Formula  Symmetry  Case  Theory  Volume [Å³ per atom]  experiment
Ag2Si  Immm, #71  -  r2SCAN  16.6  -
GaPOS3  P1, #1  +1.2% [001] uniaxial strain  r2SCAN  21.2  -
Y3Ir2Au  P4/mmm, #123  -  HSE06  20.9  -
InN  -  -  PBEsol  15.4  volume = 15.39 Å³/atom (diffraction)
Zr2N2Te  P63/mmc, #194  (0001) plane strained biaxially by +1%  r2SCAN  17.0  -
LaPtSn2Si  I4mm, #107  -  PBEsol  22.4  -
PdPtAgGa  I4/mmm  -  vdW-DF3-opt2  15.3  -
Zr2Sn3S10  P-3m1, #164  -  MACE-MPA-0+D3(BJ) (machine-learned potential)  21.9  -
Mg2CdZn2Se5  Imm2  -  PET-OMat-S (machine-learned potential)  26.1  -
ordered PbSe0.5Te0.5  R-3m, #166  (0001) plane strained biaxially by +3%  GFN1-xTB (tight binding)  28.4  -
VWTiRu  F-43m  -  r2SCAN  14.5  -
Ga5Sb3Se3  Pmm2, #25  -  r²SCAN-L  28.3  -
ordered AlAs0.5Sb0.5  P-4m2, #115  -1.5% [110] uniaxial strain  PET-MAD-S 1.6 (machine-learned potential)  26.0  -
AuGaSe2  I-42d, #122  -  PBEsol  24.2  -
HfTaGe  Fmmm, #69  -  PBEsol  17.5  -
Ca2CuNiGe2  P-4m2, #115  -  AM05  19.1  -